r2SCAN+U run on Li2Fe(O2)(PO4) in P21/m finished: volume per atom = 9.9 Å^3/atom
the RPA on formation and cohesion (on r2SCAN's orbitals) run on SrHfAs₂ in No. 166 (remark: from grey As) finished: random-phase-approximation (RPA) formation energy = -1.22 eV/atom
r2SCAN+rVV10 run on NiRh₂Sb₃ in No. 167 finished: density = 9.47 g/cc, energy relative to competing phases = 14 meV atom⁻¹, cohesion energy = 4.59 eV/atom, density of states at the Fermi energy = 0.48 per eV per atom
HSE06 hybrid DFT run on Sc₃AlC₂OF₂ in No. 186 finished: theoretical Eg = 0.79 eV
r2SCAN meta-GGA run on TaRh₃Si in No. 10 finished: formation energy per atom = -0.70 eV/atom
r2SCAN meta-GGA run on ScMgNi₅ in No. 1 finished: formation energy per atom = -0.30 eV/atom
r2SCAN meta-GGA run on Mg₂AlNbO₆ in No. 146 finished: shear modulus μ = 92 GPa, Young's modulus = 234 GPa
HSE06 hybrid DFT run on NaMn₃AlO₈ in No. 166 finished: theoretical smallest direct gap = 4.25 eV, density = 3.60 g/cc, energy relative to competing phases = 11 meV atom⁻¹
HSEsol run on Cu4SiTe4 in P2221 finished: volume per atom = 22.4 Å^3/atom
r2SCAN+rVV10 run on MgAuInSe₂ in No. 164 finished: volume per atom = 23.3 Å^3/atom
r2SCAN meta-GGA run on CaCuZnMnSe₄ in No. 160 finished: formation energy per atom = -1.03 eV/atom
r2SCAN meta-GGA run on Mo₂Mn₄Al₃C₃ in No. 63 finished: volume per atom = 11.9 Å^3/atom
r2SCAN+rVV10 run on VTe2 in Pa-3 finished: volume per atom = 25.8 Å^3/atom [measured: VTe2 (C2/m): volume = 24.47 Å³/atom (diffraction)]
r2SCAN+rVV10 run on HgSnS in No. 11, (10-2) surface finished: surface formation energy = 0.28 J/m^2
r2SCAN meta-GGA run on FeRu3 in P63/mmc finished: B0 = 261 GPa
r2SCAN meta-GGA run on Ti2Zn3Sn in Pmmm finished: volume per atom = 16.1 Å^3/atom
DFT (PBEsol) run on Ti₂AuIn in No. 139 finished: B0 = 136 GPa
r2SCAN meta-GGA run on Ba₂GaSe₃ in No. 12 finished: formation energy per atom = -1.78 eV/atom
r2SCAN meta-GGA run on LiV₇As₈ in No. 12, (110) surface finished: surface formation energy = 1.30 J/m^2
r2SCAN meta-GGA run on CsRaAs in No. 216 finished: density = 5.13 g/cc, energy relative to competing phases = 116 meV atom⁻¹, cohesion energy = 2.45 eV/atom
r2SCAN+U+rVV10 run on BiTiO3 in Pnma finished: formation energy per atom = -2.27 eV/atom
a learned potential, on a structure that the potential relaxed and DFT didn't run on CoAl₂ in No. 139 finished: volume after relaxation with a machine-learning interatomic potential instead of DFT = 12.76 Å^3/atom, MLIP formation energy (MLIP-relaxed structure, no DFT relaxation) = -0.408 eV/atom, ML-potential decomposition energy (negative if stable, structure relaxed by the potential and not by DFT) = 69 meV atom⁻¹
r2SCAN meta-GGA run on Mn₄IrSi₃N₈ in No. 81 finished: maximum local magnetic moment = 3.73 μB, spontaneous magnetization = 0.07 T, absolute value of the spin polarization at EF = 92 %, energy of the lowest non-ferromagnetic order relative to the ferromagnetic state = -137.8 meV per magnetic atom
r2SCAN meta-GGA run on YCo₂Al₂B in No. 123 finished: formation energy per atom = -0.47 eV/atom
r2SCAN+U+rVV10 run on Co₂SnO₅ in No. 14, no spin finished: formation energy per atom = -1.43 eV/atom
r2SCAN+rVV10 run on CoRhZrTe₆ in No. 6, no spin finished: theoretical Eg = 0.00 eV
r2SCAN+U run on Ca₂TiF₆ in No. 139 finished: density = 3.51 g/cc, energy relative to competing phases = 11 meV atom⁻¹
DFT (PBEsol) run on ZrTaCo₂ in No. 11, (210) surface, no spin finished: WF = 4.31 eV
r2SCAN+rVV10 run on Ni₃GaAs₃ in No. 8 finished: volume per atom = 14.6 Å^3/atom
r2SCAN meta-GGA run on W₂GeSi₃ in No. 51 finished: B0 = 222 GPa
r2SCAN+rVV10 run on TaCo₂As₃ in No. 187, no spin finished: formation energy per atom = -0.33 eV/atom
r2SCAN meta-GGA run on BaMo2Te4 in P-1 finished: formation energy per atom = -0.64 eV/atom